Calculated properties

Formula	Symmetry	System	Theory	Remark	Result	experimental value
Ba-Mg-Au compound Ba₆MgAu	I4/mmm	-	PET-OMat-S (machine-learned potential)	-	polycrystalline shear modulus in the Voigt-Reuss-Hill approximation 7.40 GPa; aggregate Young's modulus Y (VRH) 18.26 GPa; C11 20.38 GPa; C12 10.12 GPa; C13 6.16 GPa; C33 18.20 GPa	-
MgAsF₅	Immm	-	PET-MAD-S 1.6 (machine-learned potential)	doubtful: the cell is unstable against strain in DFT	polycrystalline shear modulus in the Voigt-Reuss-Hill approximation 30.31 GPa; aggregate Young's modulus Y (VRH) 79.29 GPa; Voigt-Reuss-Hill Poisson ratio ν_VRH 0.308; polycrystalline longitudinal elastic wave velocity vl 5.668 km s⁻¹; shear sound speed (polycrystalline) 2.985 km s⁻¹; elastic-constant Debye temperature TD 416.9 K	-
Fe-Ru compound Fe₇Ru	Fm-3m	-	SevenNet-l3i5 (machine-learned potential)	-	polycrystalline shear modulus in the Voigt-Reuss-Hill approximation 52.28 GPa; aggregate Young's modulus Y (VRH) 142.1 GPa; C11 179.5 GPa; C12 163.0 GPa; C44 137.2 GPa; Voigt-Reuss-Hill Poisson ratio ν_VRH 0.359	-
ZnCd₄Se₃STe	C2	50% unlike-species pairs, C2 ordering	Stillinger-Weber (force field)	-	polycrystalline shear modulus in the Voigt-Reuss-Hill approximation 28.35 GPa; aggregate Young's modulus Y (VRH) 72.60 GPa; largest normal-mode wavenumber at the simulation cell's Brillouin-zone center 396.6 1/cm; total energy with respect to the Imm2 configuration with 40% unlike-atom pairs 1.119 meV/atom; Voigt-Reuss-Hill Poisson ratio ν_VRH 0.281; polycrystalline longitudinal elastic wave velocity vl 4.081 km s⁻¹	-
Ta-Mo compound Ta₅Mo	P-3m1	-	MACE-MPA-0 (machine-learned potential)	-	polycrystalline shear modulus in the Voigt-Reuss-Hill approximation 44.75 GPa; aggregate Young's modulus Y (VRH) 125.7 GPa; C11 270.4 GPa; C12 186.5 GPa; C13 196.0 GPa; C33 272.6 GPa	-
yttrium gallium aluminum nitride Y₂GaAlN₄	C2/m	-	r²SCAN	-	polycrystalline shear modulus in the Voigt-Reuss-Hill approximation 74.95 GPa; aggregate Young's modulus Y (VRH) 199.5 GPa; Voigt-Reuss-Hill Poisson ratio ν_VRH 0.331; polycrystalline longitudinal elastic wave velocity vl 7.106 km s⁻¹; shear sound speed (polycrystalline) 3.573 km s⁻¹	-
BeCaP₂Te₃Se₃	P1	-	PET-MAD-S 1.6+D3(BJ) (machine-learned potential)	-	polycrystalline shear modulus in the Voigt-Reuss-Hill approximation 11.58 GPa; aggregate Young's modulus Y (VRH) 28.84 GPa; Voigt-Reuss-Hill Poisson ratio ν_VRH 0.245	-
CaSrTeO₅	Cm	-	SevenNet-l3i5 (machine-learned potential)	-	polycrystalline shear modulus in the Voigt-Reuss-Hill approximation 19.49 GPa; aggregate Young's modulus Y (VRH) 54.33 GPa; Voigt-Reuss-Hill Poisson ratio ν_VRH 0.393; polycrystalline longitudinal elastic wave velocity vl 5.101 km s⁻¹; shear sound speed (polycrystalline) 2.138 km s⁻¹; elastic-constant Debye temperature TD 283.8 K	-
SrCu	P63/mmc	-	PET-OMAD-S (machine-learned potential)	-	polycrystalline shear modulus in the Voigt-Reuss-Hill approximation 12.57 GPa; aggregate Young's modulus Y (VRH) 32.16 GPa; C11 50.47 GPa; C12 18.56 GPa; C13 8.97 GPa; C33 45.77 GPa	-
HfOI₂	R3m	-	rev-vdW-DF2	-	polycrystalline shear modulus in the Voigt-Reuss-Hill approximation 21.75 GPa; aggregate Young's modulus Y (VRH) 56.55 GPa; C11 157.6 GPa; C12 76.77 GPa; C13 9.90 GPa	-
Lu2C2N4O	C2/c	-	MACE-MPA-0 (machine-learned potential)	-	polycrystalline shear modulus in the Voigt-Reuss-Hill approximation 39.73 GPa; aggregate Young's modulus Y (VRH) 108.9 GPa; Voigt-Reuss-Hill Poisson ratio ν_VRH 0.371; polycrystalline longitudinal elastic wave velocity vl 5.263 km s⁻¹; shear sound speed (polycrystalline) 2.382 km s⁻¹; elastic-constant Debye temperature TD 351.7 K	-
Sr2GeO4	I4/mmm	-	SevenNet-0 (machine-learned potential)	-	polycrystalline shear modulus in the Voigt-Reuss-Hill approximation 63.09 GPa; aggregate Young's modulus Y (VRH) 159.1 GPa; Voigt-Reuss-Hill Poisson ratio ν_VRH 0.261; polycrystalline longitudinal elastic wave velocity vl 5.968 km s⁻¹; shear sound speed (polycrystalline) 3.393 km s⁻¹; elastic-constant Debye temperature TD 471.6 K	-
Li2NiBr5	Cm	-	MACE-MPA-0 (machine-learned potential)	-	polycrystalline shear modulus in the Voigt-Reuss-Hill approximation 6.21 GPa; aggregate Young's modulus Y (VRH) 15.61 GPa; largest normal-mode wavenumber at the simulation cell's Brillouin-zone center 312.7 1/cm; Voigt-Reuss-Hill Poisson ratio ν_VRH 0.258; polycrystalline longitudinal elastic wave velocity vl 2.292 km s⁻¹; shear sound speed (polycrystalline) 1.310 km s⁻¹	-
Mn5Ga2C3	R-3m	-	MACE-MPA-0 (machine-learned potential)	-	polycrystalline shear modulus in the Voigt-Reuss-Hill approximation 81.34 GPa; aggregate Young's modulus Y (VRH) 199.2 GPa; C11 256.3 GPa; C12 64.36 GPa; C13 66.84 GPa; C33 185.7 GPa	-
Ca-Pd compound Ca₈Pd	Fm-3m	-	HISS	-	polycrystalline shear modulus in the Voigt-Reuss-Hill approximation 10.33 GPa; aggregate Young's modulus Y (VRH) 26.15 GPa; C11 27.07 GPa; C12 14.36 GPa; C44 14.30 GPa	-
InHCl₂	P2₁/m	-	rev-vdW-DF2	-	polycrystalline shear modulus in the Voigt-Reuss-Hill approximation 3.55 GPa; aggregate Young's modulus Y (VRH) 9.36 GPa; Voigt-Reuss-Hill Poisson ratio ν_VRH 0.318	-
Ba₃As₂Bi	P-62m	-	PBEsol	-	polycrystalline shear modulus in the Voigt-Reuss-Hill approximation 14.45 GPa; aggregate Young's modulus Y (VRH) 37.91 GPa; C11 52.82 GPa; C12 29.99 GPa; C13 21.51 GPa; C33 51.58 GPa	-
magnesium cadmium zinc selenide Mg₂CdZnSe₄	I-42m	-	PET-OMat-S (machine-learned potential)	-	polycrystalline shear modulus in the Voigt-Reuss-Hill approximation 18.59 GPa; aggregate Young's modulus Y (VRH) 49.35 GPa; C11 63.68 GPa; C12 40.28 GPa; C13 39.90 GPa; C33 61.67 GPa	-
NaNCO	Cmcm	-	r²SCAN+rVV10	-	polycrystalline shear modulus in the Voigt-Reuss-Hill approximation 13.08 GPa; aggregate Young's modulus Y (VRH) 34.64 GPa; Voigt-Reuss-Hill Poisson ratio ν_VRH 0.324; polycrystalline longitudinal elastic wave velocity vl 5.067 km s⁻¹; shear sound speed (polycrystalline) 2.584 km s⁻¹	-
Cd₄Hg₂S₃Se₃	P3m1	-	Stillinger-Weber (force field)	-	polycrystalline shear modulus in the Voigt-Reuss-Hill approximation 30.29 GPa; aggregate Young's modulus Y (VRH) 77.52 GPa; C11 102.0 GPa; C12 39.89 GPa; C13 34.87 GPa; C33 104.4 GPa	-
Cr-Co-Ga compound CrCo₄Ga₃	Pmmm	-	MACE-MPA-0 (machine-learned potential)	-	polycrystalline shear modulus in the Voigt-Reuss-Hill approximation 71.08 GPa; aggregate Young's modulus Y (VRH) 187.9 GPa; Voigt-Reuss-Hill Poisson ratio ν_VRH 0.322; polycrystalline longitudinal elastic wave velocity vl 5.610 km s⁻¹; shear sound speed (polycrystalline) 2.876 km s⁻¹; elastic-constant Debye temperature TD 418.9 K	-
AlHfTi2N4	P2/m	-	PET-OMat-S (machine-learned potential)	-	polycrystalline shear modulus in the Voigt-Reuss-Hill approximation 158.8 GPa; aggregate Young's modulus Y (VRH) 393.1 GPa; Voigt-Reuss-Hill Poisson ratio ν_VRH 0.237; polycrystalline longitudinal elastic wave velocity vl 7.885 km s⁻¹; shear sound speed (polycrystalline) 4.627 km s⁻¹; elastic-constant Debye temperature TD 709.0 K	-
L12 TiAl3	Pm-3m	-	EAM (force field)	-	polycrystalline shear modulus in the Voigt-Reuss-Hill approximation 22.77 GPa; aggregate Young's modulus Y (VRH) 59.33 GPa; C11 71.35 GPa; C12 39.61 GPa; C44 29.00 GPa; Voigt-Reuss-Hill Poisson ratio ν_VRH 0.303	TiAl3 (tI8, I4/mmm): shear modulus = 93 GPa (polycrystal, average of single-crystal constants); TiAl3 (I4/mmm): Young's modulus = 220 GPa (nanoindentation), Poisson's ratio = 0.196 (ultrasonic pulse echo)
C₁₄H₈S₂	P2₁/c	at the lattice parameters of C₁₄H₈Se₂	r²SCAN+D3(BJ)	-	polycrystalline shear modulus in the Voigt-Reuss-Hill approximation 3.04 GPa; aggregate Young's modulus Y (VRH) 7.92 GPa; Voigt-Reuss-Hill Poisson ratio ν_VRH 0.301	-
Ti-Co-Al compound Ti₂CoAl₃	R-3m	-	SevenNet-l3i5 (machine-learned potential)	-	polycrystalline shear modulus in the Voigt-Reuss-Hill approximation 68.38 GPa; aggregate Young's modulus Y (VRH) 174.6 GPa; C11 222.0 GPa; C12 87.42 GPa; C13 82.26 GPa; C33 225.2 GPa	-
GeAs4S7	P-3m1	-	rev-vdW-DF2	-	polycrystalline shear modulus in the Voigt-Reuss-Hill approximation 29.69 GPa; aggregate Young's modulus Y (VRH) 72.59 GPa; C11 123.2 GPa; C12 33.14 GPa; C13 20.77 GPa	-
potassium lanthanum bromide KLaBr₄	P4/mmm	-	PBEsol	-	polycrystalline shear modulus in the Voigt-Reuss-Hill approximation 11.49 GPa; aggregate Young's modulus Y (VRH) 29.97 GPa; C11 50.87 GPa; C12 30.77 GPa; C13 11.42 GPa	-
Ta-Co-Ni-Al compound TaCoNiAl	F-43m	-	PET-OMat-S (machine-learned potential)	-	polycrystalline shear modulus in the Voigt-Reuss-Hill approximation 38.19 GPa; aggregate Young's modulus Y (VRH) 107.6 GPa; C11 215.9 GPa; C12 186.5 GPa; C44 70.71 GPa; Voigt-Reuss-Hill Poisson ratio ν_VRH 0.409	-
SiSn	P3m1	-	PBEsol	-	polycrystalline shear modulus in the Voigt-Reuss-Hill approximation 37.94 GPa; aggregate Young's modulus Y (VRH) 94.48 GPa; C11 118.2 GPa; C12 39.28 GPa; C13 27.85 GPa	-
AlFeO3	R3c	-	CHGNet 0.3.0 (machine-learned potential)	not the ground state	polycrystalline shear modulus in the Voigt-Reuss-Hill approximation 73.94 GPa; aggregate Young's modulus Y (VRH) 191.3 GPa; C11 268.1 GPa; C12 120.0 GPa; C13 93.37 GPa; C33 245.4 GPa	-
MnRu5Sn6	C2/m	-	SevenNet-l3i5 (machine-learned potential)	-	polycrystalline shear modulus in the Voigt-Reuss-Hill approximation 35.90 GPa; aggregate Young's modulus Y (VRH) 98.26 GPa; Voigt-Reuss-Hill Poisson ratio ν_VRH 0.369; polycrystalline longitudinal elastic wave velocity vl 4.401 km s⁻¹; shear sound speed (polycrystalline) 2.008 km s⁻¹; elastic-constant Debye temperature TD 249.2 K	-
Mo-Co-Pt compound Mo₄Co₃Pt₃	P3m1	-	EAM (force field)	-	polycrystalline shear modulus in the Voigt-Reuss-Hill approximation 40.90 GPa; aggregate Young's modulus Y (VRH) 113.9 GPa; C11 246.3 GPa; C12 176.9 GPa; C13 123.4 GPa; C33 256.3 GPa	-